Computed values

formula; symmetry; observed; theory; volume per atom [Å³ per atom]
PtWNb6; I4/mmm, no. 139; -; DFT-PBEsol; 17
SrSe3; P-421m; -; DFT-r2SCAN; 26
CuLaS2; R-3m, no. 166; CuLaS2 (P21/c): volume 20.70 Å³/atom (diffraction); DFT-PBEsol; 29
Ca4SO3Cl4; C2, no. 5; -; rev-vdW-DF2; 21
V3MoN4; P-6m2; -; DFT-PBEsol; 9
ZrHf3MgN5; Cm, no. 8; -; DFT-r2SCAN; 11
Sr2TeH2; I4/mmm, no. 139; -; DFT-r2SCAN; 23
BaAu3Ge; I4mm; -; DFT-r2SCAN; 23
CuAu-I-type Ga2AsSb; -; -; DFT-r2SCAN; 26
ThBa2S6; P42/nmc, no. 137; volume 26.68 Å³/atom (100 K, diffraction); PET-OMat-S (machine-learned potential); 28
Mg2Si3O8; C2/m, no. 12; -; DFT-HSE06; 9
Sc5Si2Te2; Cmce; -; PET-OMat-S (machine-learned potential); 21
YIr2O6; P-31m, no. 162; -; DFT-r2SCAN; 12
VW4Sn; Amm2; -; DFT-PBEsol; 16
BaPdInSn2; I4mm; -; DFT-PBEsol; 26
Bi3ScSe6; P21/m, no. 11; -; DFT-r2SCAN; 28